First-principles data

Compound, Symmetry, Case, Functional, Remark, Result, observed
MgSc2O4 (magnesium scandium oxide), "Fd-3m, No. 227", -, PBEsol, -, V/N 11.8 Å³ per atom, -
CaMgAsI, "Pmm2, No. 25", -, PBE+SOC, -, V/N 37.7 Å³ per atom, -
Ru, Fm-3m, -, PBE, -, density of states within about 0.2 eV of the Fermi energy 1.079 states/eV per atom; average Fermi velocity 6.846 10⁵ m/s; Voigt–Reuss–Hill shear modulus 191.8 GPa; Hill-averaged Young's modulus 477.3 GPa; elastic constant C11 483.0 GPa; elastic constant C12 225.8 GPa, "Ru (P63/mmc): Young's modulus 414 GPa (annealed); Ru (hcp, P63/mmc): shear modulus 173 GPa (298 K, annealed)"
WReO6 (tungsten rhenium oxide), "P4/mmm, No. 123", -, PET-OMAD-S (machine-learned potential), -, V/N 13.5 Å³ per atom, -
Sc2BiSbSe4Te2, -, "two-dimensional crystal, +1% biaxial strain in its plane", PET-OMat-S (machine-learned potential), -, ΔE vs. the undeformed cell 1.604 meV atom⁻¹; mean normal membrane stress (tension positive) 0.889 N/m, -
4H-Cu, P63/mmc, -, TPSS, -, V/N 11.4 Å³ per atom, Cu (Fm-3m): volume 11.81 Å³/atom (diffraction)
LaAgO3 (lanthanum silver oxide), "R-3c, No. 167", started as R-3c, r2SCAN, -, V/N 13.5 Å³ per atom, -
In3GaAlP5 (indium gallium aluminum phosphide), "Imm2, No. 44", +5.4% shear strain between [100] and [010], LAK, -, average electron effective mass 0.18 m0, -
ZrTiGe2, Amm2, -, PBEsol, -, V/N 17.1 Å³ per atom, -
W2S3Se, -, sheet, GFN1-xTB (tight binding), -, average electron effective mass 0.41 m0, -
rock-salt boron arsenide, -, -, PBEsol, -, density of states within about 0.2 eV of the Fermi energy 0.397 states/eV per atom; average Fermi velocity 12.22 10⁵ m/s, -
LuYSi2O7, C2/c, -, LDA, -, hole eff. mass (directional harmonic avg.) 2.478 m0, -
InGaAs2, C2, P-4m2 order, PBE+D3, doubtful: it includes the strain energy of another functional's geometry, total energy with respect to the C2-ordered phase 7.772 meV atom⁻¹, -
MgLaYO4, I4mm, -, LDA, doubtful: it includes the strain energy of another functional's geometry, E_form -3.49 eV/atom, -
ordered Si2.5Ge0.5N4, "Pm, No. 6", "+3% biaxial strain in the (001) plane, other dimensions held", PBE, -, average electron effective mass 0.41 m0, -
NbO2 (niobium dioxide), "I41/amd, No. 141", -0.5% biaxial strain in the (001) plane, r2SCAN, -, a 3.994 Å; lattice parameter c 8.817 Å; density 5.899 g/cm³; average nearest-neighbor distance ⟨d_NN⟩ 1.997 Å; shortest center-to-vertex distance in the O coordination polyhedron 1.997 Å; distance from oxygen to the furthest atom in its first coordination sphere 2.155 Å, "unstrained NbO2 (tetragonal, I41/a): density 5.9 g/cm³ (theoretical density)"
TiTaVSi6, P2, -, r2SCAN, -, V/N 13.7 Å³ per atom, -
Hf3SiO8, Immm, "+1.6% uniaxial strain along [010], other dimensions held", HSE06@PBE, -, calculated minimum direct band gap 4.634 eV, -
InGaSe2, R3m, -, LDA, -, V/N 25.8 Å³ per atom, -
GeScSb3S7, "P3m1, No. 156", "-3% uniaxial strain along [0001], other dimensions held", rVV10, -, "ΔE vs. the undeformed cell 4.060 meV atom⁻¹; uniaxial stress (+ tensile, − compressive) -1.889 GPa", -
WO3, P4/nmm, -, LAK, doubtful: it includes the strain energy of another functional's geometry, E_form -2.40 eV/atom, WO3 (P21/c): formation enthalpy -200.84 kcal/mol (298 K)
NiSe (nickel(II) selenide), "Fm-3m, No. 225", +0.5% biaxial strain in the (001) plane, PBE, -, calculated VBM–CBM gap 0.00 eV, -
WGeSi, "I4mm, No. 107", +1% biaxial strain in the (001) plane, PBE, -, density of states within about 0.2 eV of the Fermi energy 0.166 states/eV per atom; average Fermi velocity 4.706 10⁵ m/s; ΔE vs. the undeformed cell 3.866 meV atom⁻¹; direction-averaged in-plane stress σ_ip (positive for tension) 4.309 GPa, -
intermetallic Mn3Fe5, "Cmm2, No. 35", -, MEAM (force field), without LO-TO splitting, top zone-centre optical mode 269 1/cm, -